Simulation summary

## orthorhombic B₄N₃P (Pmm2, No. 25)
DFT-LDA results
volume: 10.3 Å³ per atom

## trigonal Mg₃Se₂Te (P3m1, No. 156), +1.5% equibiaxial strain in (0001), other strain components zero
HSE results
calculated smallest direct gap: 2.535 eV

## monoclinic Ti₂SiGe (C2/m, No. 12), (010) in-plane biaxial strain of -1.2%
GGA-PBEsol results
calculated band gap: 0.00 eV

## tetragonal Pb₂ZrNbO₆ (P4/mmm, No. 123)
PET-OMAD-S (machine-learned potential) results
volume: 13.7 Å³ per atom

## VZn3 (Pm-3m)
r²SCAN results
volume: 13.6 Å³ per atom
experiment: volume 14.24 Å³/atom (diffraction)

## monoclinic TiTa₂NbC₄ (P2/m, No. 10)
GGA-PBE results
shortest distance from C to its first shell of neighbours: 2.212 Å
longest distance from C to its first shell of neighbours: 2.238 Å

## tetragonal PbSiGe₂ (P-4m2, No. 115)
r²SCAN results
remark: doubtful: differences from other cells or methods may come from unequal k-meshes, smearings or other settings
shear modulus (Hill average): 35.99 GPa
Young's modulus (Hill average): 89.53 GPa
elastic constant C11: 113.9 GPa
elastic constant C12: 23.61 GPa
elastic constant C13: 38.97 GPa
elastic constant C33: 93.64 GPa

## LiAg2Al (Fm-3m)
GGA-PBEsol results
density: 6.833 g/cm³
mean distance to the nearest neighbour: 2.701 Å
lattice constant a: 6.238 Å
mean distance from the Al site to its 8 nearest neighbours: 2.701 Å
experiment: a = 6.316 Å (diffraction)